Simulation summary

trigonal Cd4 Hg2 S3 Se3 (space group P3m1), cell parameters taken from Hg2Zn4S3Se3
functional: PBEsol
remark: without LO-TO splitting
maximum zone-center phonon frequency (no LO-TO splitting): 350 cm-1

A15 V3Ge (space group Pm-3n)
functional: r2SCAN+D3(BJ)
enthalpy of formation: -0.41 eV per atom
measured: formation enthalpy -141.2 kJ/mol (cubic, 298 K)

rhombohedral Pb1 Pt2 Si1 Ti2 (space group R3m)
functional: PBEsol
remark: doubtful
static dielectric constant κ: 26.8

monoclinic tritin tetraoxide (space group P21/c)
functional: r2SCAN+rVV10
remark: without LO-TO splitting
maximum zone-center phonon frequency (no LO-TO splitting): 722 cm-1
measured: Sn3O4 (monoclinic, P21/c): highest zone-centre phonon 700 cm⁻¹ (film, 295 K, Raman)

orthorhombic nitrosyl fluoride (space group P212121), under an applied pressure of 4.5 GPa
functional: rVV10
remark: doubtful: the cells may differ in a second way, such as a distortion that only some of them made, so their differences needn't come from the stated change
lowest optical phonon frequency at Γ (imaginary shown as negative): 56.88 cm-1

orthorhombic Ag1 Sn1 Zn1 Zr1 (space group Pmmm)
functional: PBEsol
lowest optical phonon frequency at Γ (imaginary shown as negative): 85.18 cm-1
electron-phonon mass enhancement parameter λ: 0.263
electronic MFP λ_e (T = 300 K): 11.48 nm

orthorhombic Br2 Cl2 Cs2 I2 S1 (space group Fmmm)
functional: WC
remark: doubtful: it includes the strain energy of another functional's geometry
mixing energy relative to Cs2SCl4Br2 and Cs2SI4Br2 in the I4/mmm structure: -20.52 meV atom⁻¹

monoclinic Br4 I2 Rb2 Te1 (space group C2/m), cell parameters taken from K2TeBr4I2
functional: PBEsol
lowest optical phonon frequency at Γ (imaginary shown as negative): 24.80 cm-1
mean electronic dielectric constant ε_∞: 4.934
long-wavelength index of refraction (isotropic average): 2.221

orthorhombic Cd2 In1 La3 Mg3 Sc3 (space group Imm2)
functional: r2SCAN
cell volume per atom: 26.7 A^3/atom

B20 nickel monosilicide (space group P213), -1.2% axial strain in the [111] direction
functional: HSEsol
cell volume per atom: 10.8 A^3/atom
measured: unstrained NiSi (Pnma): volume 12.10 Å³/atom (diffraction)

Mg3ZnO4 (space group C2/m), -0.8% biaxial strain in the (010) plane
functional: HSE06
computed direct gap E_g,dir: 5.698 eV

RbRhO2 (space group R-3m)
functional: PET-MAD-S 1.6+D3(BJ) (machine-learned potential)
second-order elastic constant C44: 61.98 GPa
Poisson's ratio ν_H in the Hill approximation: 0.271
polycrystalline longitudinal sound velocity: 5.774 km s⁻¹
transverse elastic wave velocity in the polycrystal: 3.238 km s⁻¹
Debye temperature derived from elastic moduli: 452.8 K

monoclinic Al1 Au2 (space group P21/m)
functional: r2SCAN
lowest optical phonon frequency at Γ (imaginary shown as negative): 54.67 cm-1

tetragonal Ac1 N4 V1 Zn2 (space group I-42m), -2% axial strain in the [001] direction
functional: r2SCAN
average strain perpendicular to the loading direction: 0.594 %

cubic Ir2 Mg1 Ta1 (space group Fm-3m)
functional: SG4
lowest optical phonon frequency at Γ (imaginary shown as negative): 108.9 cm-1

Gd3RbTl2S6 (space group C2/m)
functional: r2SCAN
lowest optical phonon frequency at Γ (imaginary shown as negative): 20.01 cm-1